* AlGaN2 [R3m]: PBEsol elastic constant C13 84.72 GPa, elastic constant C33 412.9 GPa, elastic constant C44 95.17 GPa, Poisson's ratio (Hill average) 0.260, Vickers hardness (empirical estimate) 16.84 GPa, longitudinal speed of sound in a polycrystal 8.516 km/s
* alpha-MoB2 [P6/mmm], at 5 GPa: PBEsol elastic constant C13 265.9 GPa, elastic constant C33 431.2 GPa, elastic constant C44 175.6 GPa, Poisson's ratio (Hill average) 0.278, longitudinal speed of sound in a polycrystal 8.685 km/s, transverse speed of sound in a polycrystal 4.813 km/s
* L10 PdZn [P4/mmm]: PBEsol elastic constant C13 153.0 GPa, elastic constant C33 190.4 GPa, elastic constant C44 92.25 GPa, Poisson's ratio (Hill average) 0.344, longitudinal speed of sound in a polycrystal 4.864 km/s, transverse speed of sound in a polycrystal 2.369 km/s
* WTaC [P3m1]: PBEsol elastic constant C13 194.8 GPa, elastic constant C33 550.3 GPa, elastic constant C44 163.4 GPa, Drude plasma energy (mean over directions) 5.751 eV, Drude plasma energy (in the basal plane) 5.534 eV, Drude plasma energy (along c) 6.162 eV
* InBN2 [P-4m2]: LDA elastic constant C13 166.2 GPa, elastic constant C33 453.4 GPa, elastic constant C44 125.9 GPa, Poisson's ratio (Hill average) 0.281, longitudinal speed of sound in a polycrystal 7.721 km/s, transverse speed of sound in a polycrystal 4.264 km/s
* LaScO3 [P-6m2]: PBE elastic constant C13 42.22 GPa, elastic constant C33 337.1 GPa, elastic constant C44 14.51 GPa, Poisson's ratio (Hill average) 0.365, longitudinal speed of sound in a polycrystal 6.115 km/s, transverse speed of sound in a polycrystal 2.818 km/s
* hcp Re [P63/mmc], at 4 GPa: PBEsol elastic constant C13 256.0 GPa, elastic constant C33 741.1 GPa, elastic constant C44 176.4 GPa, Poisson's ratio (Hill average) 0.303, longitudinal speed of sound in a polycrystal 5.601 km/s, transverse speed of sound in a polycrystal 2.978 km/s [measured: Re (P63/mmc) at ambient pressure: C33 683 GPa (single crystal), Poisson's ratio 0.3, longitudinal speed of sound 5.3 km/s; Re (hcp, P63/mmc) at ambient pressure: C13 205.57 GPa (single crystal, 298 K, adiabatic), transverse speed of sound 2930 m/s; Re (hexagonal, P63/mmc) at ambient pressure: C44 160.6 GPa (single crystal, 298 K)]
* AgScS2 [P3m1]: PBEsol elastic constant C13 65.12 GPa, elastic constant C33 126.7 GPa, elastic constant C44 13.81 GPa, Poisson's ratio (Hill average) 0.376, longitudinal speed of sound in a polycrystal 4.927 km/s, transverse speed of sound in a polycrystal 2.195 km/s
* AlB2-type VB2: r²SCAN elastic constant C13 123.1 GPa, elastic constant C33 515.0 GPa, elastic constant C44 235.9 GPa, Drude plasma energy (mean over directions) 6.152 eV, Drude plasma energy (in the basal plane) 5.795 eV, Drude plasma energy (along c) 6.809 eV
* Al2GaScN4 [P4mm]: PBEsol elastic constant C13 154.0 GPa, elastic constant C33 392.6 GPa, elastic constant C44 214.0 GPa, Poisson's ratio (Hill average) 0.202, longitudinal speed of sound in a polycrystal 9.622 km/s, transverse speed of sound in a polycrystal 5.883 km/s
* TiSi2C3 [I-4m2]: PBEsol elastic constant C13 139.4 GPa, elastic constant C33 327.0 GPa, elastic constant C44 66.13 GPa, Poisson's ratio (Hill average) 0.320, longitudinal speed of sound in a polycrystal 9.439 km/s, transverse speed of sound in a polycrystal 4.859 km/s
* NbRh2Al [P4/mmm]: PBEsol elastic constant C13 171.5 GPa, elastic constant C33 350.1 GPa, elastic constant C44 134.2 GPa, Poisson's ratio (Hill average) 0.287, longitudinal speed of sound in a polycrystal 6.362 km/s, transverse speed of sound in a polycrystal 3.476 km/s